r²SCAN+D4 predicts that InGa4PAs4 [R3m] (at 1 GPa) has a calculated lowest direct band-gap energy E_dir of 0.681 eV.
LDA predicts that BaAl2Se4 [I4/m, tetragonal] (constrained to the BaFe2Se4 lattice) has a calculated lowest direct band-gap energy E_dir of 2.321 eV.
r²SCAN gives MgLu2SiO6 [R-3] a calculated lowest direct band-gap energy E_dir of 6.021 eV.
HSE06 gives Ca3SiO [Imma] (-1.2% uniaxial strain along [010]) a calculated lowest direct band-gap energy E_dir of 0.480 eV, an E_strained − E_unstrained of 1.176 meV per atom and a longitudinal stress in uniaxial tension (+) or compression (−) of -1.527 GPa. In the lab, unstrained Ca3SiO (Imma) shows a band gap of 0.87 eV (powder, diffuse reflectance).